Calculated properties

Within DFT (PBEsol), Al₃Sn(1 0 0) (I4/mmm, tetragonal) (8.5 Å thick film) is found to have a mean distance to the nearest neighbour of 2.894 Å, a distance between the film's outermost nuclei of 6.926 Å and a shortest distance between two atoms of 2.840 Å.
Within PBE0@PBE, PbCd₄S₅(0 1 0) (C2/m, monoclinic) (5.8 Å thick film) (remark: doubtful) is found to have a calculated band gap of 1.35 eV.
As measured, CsTiBr3 (P63/mmc) has a volume of 32.27 Å³/atom (diffraction). Within DFT (PBEsol), CsTiBr₃ (P6₃/mmc, hexagonal) is found to have a volume of 29.9 Å³/atom.
Within revPBE, Li₂AgSn (Fm3̄m, cubic) (remark: doubtful: it includes the strain energy of another functional's geometry) is found to have a formation energy of -0.24 eV/atom.
Within PBE+D3(BJ), a sheet of In2SeS (P3m1) (1 layer) is found to have a mean distance to the nearest neighbour of 2.599 Å, a height between the outermost atoms of 5.289 Å and a lattice constant a of 3.948 Å.
A (10-10) film of palladium (thickness ≈ 9 Å, Ru substituted for the outermost Pd) was studied in DFT (PBE), where its density of states within about 0.2 eV of the Fermi level equals 1.848 states/eV per atom.
Within DFT (PBE), Al₃As₂Sb(112̄0) (P3m1, trigonal) (4.1 Å thick film) (remark: doubtful: it includes the strain energy of another functional's geometry) is found to have a surface energy of 0.48 J/m2.
Within DFT (PBEsol), TaW (Cmmm, orthorhombic) is found to have a density of states within about 0.2 eV of the Fermi level of 0.716 states/eV per atom and a mean Fermi velocity of 6.618 10⁵ m/s.
WTaTe₄ (P6̄m2, hexagonal) was studied in LAK, where its density of states within about 0.4 eV of the Fermi level equals 0.394 states/eV per atom.
Al₃B₅N₈ (Cm, monoclinic) was studied in r2SCAN meta-GGA, where its mean distance from Al to its 4 nearest neighbours equals 1.810 Å.
Ru2CoAl3 (Cmmm) was studied in DFT (PBEsol), where its bulk modulus equals 208 GPa.
Experimentally, GeBi2Te4 (R-3m) has a formation enthalpy of -114 kJ/mol. Within optB88-vdW, GeBi₂Te₄ (R3̄m, rhombohedral) (remark: doubtful: it includes the strain energy of another functional's geometry) is found to have a formation energy of -0.20 eV/atom.